Simulation summary

Task: estimate the SevenNet-0 (machine-learned potential) result for Ir6PbGe5 (#155).
Answer: transverse sound velocity vt of the polycrystalline aggregate 1.391 km/s and Debye temperature (elastic) 183.6 K

Task: estimate the PET-OMAD-S (machine-learned potential) result for Ge5SSe3Te (R3m) (-0.5% biaxial strain in the (0001) plane).
Answer: softest optical mode frequency at q = 0 (negative if unstable) 43.74 cm-1

Task: estimate the HSE06+D3 result for CaAgSeCl (#166) (under biaxial strain of +3% in the (0001) plane, other dimensions fixed).
Answer: theoretical minimum direct energy gap 2.584 eV, E(ε) − E(0) 12.61 meV/atom and average in-plane stress (tensile positive) 2.655 GPa

Task: estimate the GFN1-xTB (tight binding) result for Zr2S (P-3m1).
Answer: softest optical mode frequency at q = 0 (negative if unstable) 57.44 cm-1

Task: estimate the r2SCAN meta-GGA result for ScGa5N6 (#156) (remark: doubtful: two programs disagree under PBEsol).
Answer: c-axis phonon thermal conductivity κph at T = 300 K 52.15 W/(m K)

Q: What does GGA-PBEsol give for iridium oxide (IrO2) (#136) (under biaxial strain of -2.4% in the (110) plane)?
A: The electrical resistivity at 300 K is 8.0 μΩ cm.
Experimentally, unstrained IrO2 (rutile, P42/mnm) has a resistivity of 35 μΩ cm (bulk).

Task: estimate the GGA-PBEsol result for Ca3Ga2As4 (C2/c) (remark: without LO-TO splitting).
Answer: maximum zone-center phonon frequency (no LO-TO splitting) 263 cm-1

Q: What does HSE06 hybrid DFT give for TiNb3Cu2Al6 (#160)?
A: The density of electronic states g(E) within roughly 0.4 eV on either side of the Fermi level is 0.320 states/eV per atom and the mixing energy relative to Nb2CuAl3 and Ti2CuAl3 in the R-3m structure is 9.956 meV/atom.

Q: What does r2SCAN+SOC give for MgAuSb (#216)?
A: The density of electronic states g(E) within roughly 0.2 eV on either side of the Fermi level is 0.126 states/eV per atom.

Task: estimate the HSE12s result for Ni2GeO4 (Fd-3m) (at 8 GPa).
Answer: maximum local spin moment 1.784 μB
Experimentally, Ni2GeO4 (cubic, Fd-3m) at ambient pressure has an ordered moment of 2.2 μB (for Ni, 4.2 K).

Q: What does r2SCAN meta-GGA give for CaScCu2Pb2 (#164) (remark: without LO-TO splitting)?
A: The maximum zone-center phonon frequency (no LO-TO splitting) is 207 cm-1.

Q: What does r2SCAN meta-GGA give for Ag2CdSnSe4 (I-42m) (+4.5% biaxial strain in the (110) plane)?
A: The lattice parameter along the a axis is 6.025 angstrom, the c lattice constant is 12.98 angstrom, the crystal density is 5.394 g/cm3, the average nearest-neighbour interatomic distance is 2.627 angstrom, the d_min(Cd–first shell) is 2.682 angstrom and the longest Cd–neighbour distance in the first coordination sphere is 2.756 angstrom.
When unstrained Ag2CdSnSe4 (orthorhombic, Cmc21) is measured, the density is 5.821 g/cm³ (calculated from X-ray lattice parameters).

Task: estimate the PET-OMat-S (machine-learned potential) result for Ga3Al2P5 (#44).
Answer: cell volume per atom 20.9 Å3/atom

Q: What does r2SCAN meta-GGA give for PbZn3STe3 (#160) (remark: without LO-TO splitting)?
A: The maximum zone-center phonon frequency (no LO-TO splitting) is 273 cm-1.

Task: estimate the GGA-PBEsol result for RbBaHgSb (#216) (remark: without LO-TO splitting).
Answer: maximum zone-center phonon frequency (no LO-TO splitting) 98 cm-1

Q: What does r2SCAN meta-GGA give for CuAu-type NiPt?
A: The density of electronic states g(E) within roughly 0.2 eV on either side of the Fermi level is 0.998 states/eV per atom, the average Fermi velocity is 4.111 10⁵ m/s, the spin polarization near EF is -62.06 % and the maximum local spin moment is 0.947 μB.
Experiment gives Ni0.5Pt0.5 (alloy, Fm-3m) an ordered moment of 0.28 μB (for Ni, magnetic diffuse neutron scattering).